DFT results

compound; space group; case; experiment; method; remark; result
AgSeO3; P-1; two-dimensional crystal, 1 monolayer; -; HSE12s; -; calculated VBM–CBM gap 1.03 eV
Cu5Co3Ni6; Cm; -; -; EAM (force field); -; average volume per atom 11.4 Å³ per atom
SnSeS; -; two-dimensional crystal; -; LDA (VWN); doubtful: it includes the strain energy of another functional's geometry; E_mix (reference: SnS2 and SnSe2 sheets of the same type) 5.488 meV per atom
ordered Ta0.5Nb0.5S2; I41md; -; -; MS1; doubtful: it includes the strain energy of another functional's geometry; mixing enthalpy with respect to P42/mnm NbS2 and P42/mnm TaS2 -3.329 meV per atom
Ti2FeIr2CuAl2; P-4m2; Au_Cu, 1/4 substitution; -; r2SCAN; -; "lattice parameter a 4.263 Å; c lattice constant 6.095 Å; avg. dopant–NN distance (8 neighbors) 2.692 Å; lattice volume change on a per-atom basis 2.384 %"
TaRu2Ge; -; (100)-oriented film, approximately 8 Å thick, indexed in the ordered unit cell, with Os on the outermost Ru sites; -; PBEsol; -; "mean NN distance 2.607 Å; vertical height h between the lowest and highest atoms 6.853 Å; nearest-neighbor distance between a substituted site and the rest of the film 2.566 Å"
CdZn5Se6; Cm; -; CdZn5Se6 (alloy, F-43m): band gap = 2.43 eV (295 K, free-exciton photoluminescence); PBEsol; -; "calculated largest gap near EF 1.050 eV; calculated HOMO-LUMO gap 1.050 eV"
KZnSb(11-20) surface; P-6m2; 9.0-Å-thick slab; -; r2SCAN; -; electron affinity (EA) 2.53 eV